1. Zn$_{3}$MgS$_{3}$Se (P3m1): HSEsol theoretical lowest direct bandgap 2.921 eV
2. TaVMoO$_{8}$ (tantalum vanadium molybdenum oxide) (Cm), under uniaxial strain of -2% in the [001] direction: r²SCAN a 20.00 Å, unit-cell edge length b 3.744 Å, lattice parameter c 3.878 Å, density 5.212 g/cm3, average nearest-neighbor distance 1.785 Å, distance from vanadium to the closest atom in its first coordination shell 1.597 Å
3. Cd$_{2}$Hg$_{3}$ZnTe$_{6}$ (cadmium mercury zinc telluride) (P3m1), ordered, space group P3m1, 30% unlike pairs: PET-OMAD-S (machine-learned potential) energy relative to the P3m1 ordering with 20% unlike pairs 0.337 meV per atom
4. Ru$_{4}$GeSn$_{3}$ (R3): GGA-PBE E$_{form}$ -0.05 eV per atom
5. SnGe9 (Imm2): GFN1-xTB (tight binding) average DOS within approximately ±0.2 eV of the Fermi level 0.027 states/eV per atom, Hill-averaged shear modulus G$_{H}$ 32.00 GPa, VRH-averaged elastic modulus E 83.17 GPa
6. WMoIrAg intermetallic (Pmm2): GGA-PBEsol E$_{form}$ 0.16 eV per atom
7. CdO (cadmium oxide), 2D sheet: HSE06 (remark: doubtful: the step to a band edge, which was taken from another method's bands, may not hold here) electron affinity χ 4.22 eV
8. TiWCu$_{3}$Ni$_{3}$ intermetallic (Pmm2): GGA-PBE average DOS within approximately ±0.2 eV of the Fermi level 0.861 states/eV per atom
9. PbZrO$_{3}$ (lead zirconium oxide) (Amm2): r²SCAN theoretical lowest direct bandgap 3.353 eV
10. Ce$_{2}$CoZrO$_{6}$ (cerium cobalt zirconium oxide) (Fm$\bar{3}$m): GGA-PBE atomic volume 12.6 A^3/atom
11. RuCoSi$_{2}$ (ruthenium cobalt silicide) (P4/mmm), at 3 gigapascals: GGA-PBEsol average DOS within approximately ±0.2 eV of the Fermi level 0.453 states/eV per atom
12. cubic BiRb$_{3}$ (Fm$\bar{3}$m): WC (remark: doubtful: the gap is so narrow that the bands may be crossed or inverted) theoretical lowest direct bandgap 0.257 eV
13. Ti2CrCN2 (P-3m1): PET-OMat-S (machine-learned potential) E$_{form}$ -1.06 eV per atom
14. wurtzite InP, under biaxial strain of -3% in the (11$\bar{2}$0) plane, other dimensions fixed: GGA-PBEsol CBM effective mass 0.08 m_e [measured: InP (P63mc): electron mass 0.078 m_e (nanostructure, along c, magneto-photoluminescence up to 29 T)]
15. HfTi3Si2Ge2 (Pm): GGA-PBE average DOS within approximately ±0.2 eV of the Fermi level 0.295 states/eV per atom
16. CoPd (R-3m): GGA-PBEsol a 2.637 Å, lattice parameter c 12.68 Å, density 10.78 g/cm3, average nearest-neighbor distance 2.605 Å, distance from palladium to the closest atom in its first coordination shell 2.605 Å, maximum first-shell Pd–neighbour separation r$_{max}$ 2.637 Å
17. BiCd$_{2}$AsS$_{6}$ (P$\bar{3}$1m), ordered, space group P$\bar{3}$1m, 67% unlike pairs: GGA-PBE atomic volume 25.7 A^3/atom
18. CdCo$_{3}$O$_{4}$ (cadmium cobalt oxide) (P3m1): PET-OMat-S (machine-learned potential) (remark: not the ground state) Hill-averaged shear modulus G$_{H}$ 23.44 GPa, VRH-averaged elastic modulus E 65.77 GPa, elastic modulus C$_{11}$ 140.0 GPa, elastic modulus C$_{12}$ 97.46 GPa, elastic modulus C$_{13}$ 92.50 GPa, elastic modulus C$_{33}$ 177.6 GPa
19. Pt3Hg3Sn2 (Pm): PET-OMat-S (machine-learned potential) atomic volume 21.2 A^3/atom
20. ZrTiO$_{4}$ (zirconium titanium oxide) (Cmmm), biaxially strained by +1.6% in the (100) plane: r²SCAN theoretical lowest direct bandgap 2.469 eV [measured: unstrained ZrTiO4 (alloy, Pbcn): band gap 3.65 eV (diffuse reflectance at room temperature)]
21. SbO2 (Fm-3m): SCAN average DOS within approximately ±0.2 eV of the Fermi level 0.475 states/eV per atom, average electron speed at the Fermi level 3.816 10⁵ m/s
22. YCuSe$_{2}$ (yttrium copper selenide) (P2$_{1}$/c): PET-OMat-S+D3(BJ) (machine-learned potential) (remark: without LO-TO splitting) highest optical phonon frequency at Γ 216 1/cm
23. Na2Pd3Ni3Ge4 (P6/mmm), +0.5% uniaxial strain along [0001]: GGA-PBE a 5.547 Å, lattice parameter c 7.557 Å, density 6.860 g/cm3, average nearest-neighbor distance 2.570 Å, distance from germanium to the closest atom in its first coordination shell 2.393 Å, maximum first-shell Ge–neighbour separation r$_{max}$ 2.563 Å
24. MgTiAgTl (F-43m): r²SCAN E$_{form}$ 0.06 eV per atom